Simulation summary

macedonite (lead titanate) by HSE03 → calculated bandgap 2.63 eV
LiCoOSe [R3m] by HSEsol → calculated bandgap 2.53 eV
ordered Ba0.5Sr0.5TiO3 [P4/mmm], uniaxially strained by +1.2% along [100] by DFT (PBEsol) → calculated bandgap 1.78 eV; vs experiment: Ba0.5Sr0.5TiO3 (alloy, Pm-3m): band gap 3.46 eV (film, optical absorption edge)
ordered CsI0.5Br0.5 [Fm-3m] by PBEsol0 → calculated bandgap 5.84 eV